We ran PBEsol on β-Mg<sub>2</sub>Si and found that its compression modulus is 56 GPa. In experiments on it, the bulk modulus is 55 GPa (Voigt average from measured stiffnesses).

When ordered Mg<sub>0.5</sub>Zn<sub>0.5</sub>O in P4/mmm, no. 123 is calculated with MS2, the atomic volume is 10 Å^3/atom.

We ran PET-OMAD-S (machine-learned potential) on TaWMoP<sub>3</sub> in P-6, no. 174 and found that its compression modulus is 218 GPa.

We ran PBEsol on HfS<sub>2</sub> in P2<sub>1</sub>/c, no. 14 and found that its mass per unit volume is 6.929 g/cm³, its mean distance to the closest neighbouring atom is 2.510 Å, its lattice parameter a is 5.976 Å, its lattice parameter b is 6.305 Å, its c-axis lattice parameter is 6.247 Å and its β (conventional cell) is 98.85 deg. Experimentally, HfS2 (hexagonal, P-3m1) has a density of 6.03 g/cm³ (theoretical density).

We ran PBEsol on ZrTi<sub>2</sub>N<sub>3</sub> in P-3m1, no. 164 and found that its lattice parameter a is 3.060 Å, its c-axis lattice parameter is 7.492 Å, its mass per unit volume is 6.259 g/cm³ and its mean distance to the closest neighbouring atom is 2.145 Å.

We ran PBEsol on Li3Au in Fm-3m (+3% uniaxial strain along [001]) (remark: doubtful: the differences between the cells may be largely numerical noise or rounding) and found that its direction-averaged resistivity scaling figure of merit (ρ<sub>0λ</sub>) is 11.86 10⁻¹⁶ Ω m², its bulk resistivity × MFP, basal plane is 11.85 10⁻¹⁶ Ω m² and its ρ<sub>0λ</sub> along c is 11.88 10⁻¹⁶ Ω m².

When rock-salt RbCl in Fm-3m is calculated with PBE (remark: without LO-TO splitting), the highest-frequency Γ mode without LO–TO splitting is 102 1/cm. Experiment gives RbCl (Fm-3m) a highest zone-centre phonon of 118 cm⁻¹ (film, far-infrared transmission).

We ran PET-OMAD-S (machine-learned potential) on GaAl<sub>2</sub>P<sub>2</sub>As in I-4m2, no. 119 and found that its c<sub>44</sub> is 52.34 GPa, its VRH Poisson's ratio is 0.275, its theoretical Vickers hardness (H<sub>v</sub>, empirical model) is 6.104 GPa, its longitudinal sound velocity v<sub>l</sub> (polycrystalline) is 6.173 km/s, its S-wave velocity of the polycrystalline material is 3.442 km/s and its elastic Debye temperature θ<sub>D</sub> is 412.7 K.

When YGaN<sub>2</sub> in P3m1, no. 156 ((11-20) plane strained biaxially by -1.5%) is calculated with LDA, the atomic volume is 14 Å^3/atom.

When Heusler TiCu<sub>2</sub>Al (under 8 GPa pressure) is calculated with LDA, the atomic volume is 12 Å^3/atom. In experiments on TiCu2Al (Fm-3m) at ambient pressure, the volume is 13.66 Å³/atom (diffraction).

When ZrSiO4 in I41/amd (at 10 GPa) is calculated with rigid-ion Morse (force field), the atomic volume is 11 Å^3/atom. As measured, ZrSiO4 (I41/amd) at ambient pressure has a volume of 10.90 Å³/atom (diffraction).

We ran PBEsol on MgGeN<sub>2</sub> in R-3m, no. 166 (uniaxial strain ε = -0.8% along [0001]) and found that its lattice parameter a is 2.967 Å, its c-axis lattice parameter is 14.80 Å, its mass per unit volume is 5.513 g/cm³, its mean distance to the closest neighbouring atom is 2.076 Å, its minimum distance from N to its nearest neighbors is 2.038 Å and its d<sub>max</sub> from N to its first coordination shell is 2.189 Å. Experiment gives unstrained MgGeN2 (Pna21) a density of 4.41 g/cm³ (X-ray density, X-ray powder diffraction).